compound; symmetry; case; functional; result; measured
monoclinic C1 Ge1 Si1 Sn1; Cc; at 10 GPa; PET-MAD-S 1.6+D3(BJ) (machine-learned potential); mean atomic volume 16.3 Å3/atom; -
monoclinic Mn1 O6 Pd1 Sr4; C2/m; -; DFT (r2SCAN); formation enthalpy -2.49 eV atom⁻¹; -
rhombohedral Be3 Mg1 Se1 Te3; R3m; -; r2SCAN+rVV10; mean atomic volume 23.5 Å3/atom; -
Pd3In; Pm-3m; -0.75% biaxial strain in the (111) plane; DFT-LDA; min. optical phonon freq. at Γ (imag. as negative) 129.9 cm^-1; -
rock salt titanium carbide; -; +1% uniaxial strain along [110]; GFN1-xTB (tight binding); min. optical phonon freq. at Γ (imag. as negative) 365.4 cm^-1; -
tetragonal Ba2 Co2 F2 O1 Se2; I4/mmm; -; hybrid DFT (HSE06); "modulus of rigidity (Hill average) 34.44 GPa; Young's modulus (Voigt–Reuss–Hill average) 88.28 GPa; C11 123.5 GPa; C12 69.40 GPa; C13 43.33 GPa; C33 77.18 GPa"; -
orthorhombic Ca1 Cd1 Mg2 O4; Cmmm; -; MACE-MPA-0 (machine-learned potential); "highest Γ-point phonon frequency of the simulation cell 555.4 cm^-1; mixing energy relative to CaMg3O4 and CaCd3O4 in the Cmmm structure 92.34 meV per atom"; -
tetragonal Cd5 In2 S8; I-4m2; -; DFT (PBEsol); Debye temperature from elastic constants 218.5 K; -
K2CdSnO4; I-4; -; GW (G₀W₀@HSE06); computed energy gap 3.89 eV; -
orthorhombic Bi1 Pd3; Pmmn; -; r2SCAN-L; mean atomic volume 17.7 Å3/atom; -
rhombohedral Al3 Ga1 S3 Se3; R3; -; SevenNet-l3i5 (machine-learned potential); formation enthalpy -0.76 eV atom⁻¹; -
tetragonal Ni1 Ti2; I4/mmm; -; EAM (force field); mean atomic volume 15.4 Å3/atom; Ni1 Ti2 (Fd-3m): volume 15.11 Å³/atom (diffraction)